Computed values

rhombohedral ordered In0.5Ga0.5As [R-3m] / DFT (r2SCAN) / density of states within about 0.4 eV of the Fermi level 0.052 states/eV per atom / highest zone-centre vibration of the computed cell 264.5 cm⁻¹
In2S3 [R-3c], -2% biaxial strain in the (11-20) plane / MACE-MPA-0 (machine-learned potential) (remark: without LO-TO splitting) / highest zone-center phonon frequency 325 cm⁻¹ [experiment: unstrained In2S3 (beta, I41/amd): highest zone-centre phonon 368 cm⁻¹ (300 K, Raman)]
tetragonal ZrTa3Cr8 [P-4m2] / PET-OMat-S (machine-learned potential) / lowest optical phonon at the zone centre (negative if imaginary) 110.2 cm⁻¹
cubic AlN [F-43m] / optPBE-vdW / volume 10.7 Å³ per atom [experiment: AlN (P63mc): volume 10.43 Å³/atom (diffraction)]
trigonal GaSnSb [P-3m1] / MS1 / volume 31.3 Å³ per atom
tetragonal LiAg2NbSe4 [P-42m] / DFT-PBEsol / formation energy -0.58 eV per atom
orthorhombic Zr6Ag3Al2In [Cmmm] / r2SCAN+rVV10 / density of states within about 0.4 eV of the Fermi level 0.719 states/eV per atom / energy of mixing from Zr2AgAl and Zr2AgIn in the P4/mmm structure 8.72 meV/atom
rhombohedral LaSeF [R-3m] / DFT-PBEsol / lowest optical phonon at the zone centre (negative if imaginary) 24.90 cm⁻¹ / mean electronic relative permittivity 5.424 / mean lattice thermal conductivity at 300 K 3.408 W/(m K) / lattice thermal conductivity across the c axis at 300 K 3.677 W/(m K) / lattice thermal conductivity along the c axis at 300 K 2.870 W/(m K) / mean lattice thermal conductivity at 300 K with a single isotope of each element 3.427 W/(m K)
SrSc2Te4 [P2/m] / DFT-PBEsol / elastic Debye temperature 212.2 K
orthorhombic MoO3 [Pbcm] / DFT (r2SCAN) / highest zone-centre vibration of the computed cell 1019 cm⁻¹
V [P6/mmm] / PET-MAD-S 1.6 (machine-learned potential) (remark: without LO-TO splitting) / highest zone-center phonon frequency 265 cm⁻¹
rhombohedral KYSSe [R3m] / hybrid DFT (HSE06) / formation energy -2.05 eV per atom
NbAs [I41md] / DFT (r2SCAN) / volume 17.6 Å³ per atom [experiment: volume 17.39 Å³/atom (diffraction)]
monoclinic Nb10SnPb [C2/m], ε_[100] = -2.25%, uniaxial / DFT (r2SCAN) / density of states within about 0.4 eV of the Fermi level 0.793 states/eV per atom / energy relative to the unstrained cell 3.858 meV/atom / uniaxial stress, positive in tension -2.939 GPa
monoclinic AlInGaBSb3As [Pm] / hybrid DFT (HSE06) / volume 25.9 Å³ per atom
tetragonal SrZn2GaSi [I4mm], ε_[100] = +1.6%, uniaxial / DFT-PBEsol (remark: without LO-TO splitting) / highest zone-center phonon frequency 318 cm⁻¹